Calculated properties

DFT-r2SCAN predicts that CuFe2Hf5 (space group P63/mmc) has a volume per atom of 18.4 Å³ per atom.
r²SCAN+rVV10 gives CuSe (space group P-3m1) a volume per atom of 19.4 Å³ per atom. When CuSe (P63/mmc) is measured, the volume is 19.31 Å³/atom (diffraction).
DFT-r2SCAN predicts that Ta2Zr3Nd (space group P-3m1) has a volume per atom of 22.8 Å³ per atom.
DFT-r2SCAN gives Co2B (space group Cmcm) a volume per atom of 8.9 Å³ per atom. As measured, Co2B (I4/mcm) has a volume of 8.85 Å³/atom (diffraction).
DFT-r2SCAN predicts that FeMn6 (space group R-3) has a volume per atom of 13.8 Å³ per atom.
r²SCAN+rVV10 predicts that SiO2 (space group P3121) has a volume per atom of 12.3 Å³ per atom. In experiments on SiO2 (P3121), the volume is 12.54 Å³/atom (diffraction).
DFT-r2SCAN predicts that Co5Ti7B6 (space group P6/mmm) has a volume per atom of 10.8 Å³ per atom.
r²SCAN+U predicts that Sc2Ti3IrO12 (space group P2) has a volume per atom of 11.0 Å³ per atom.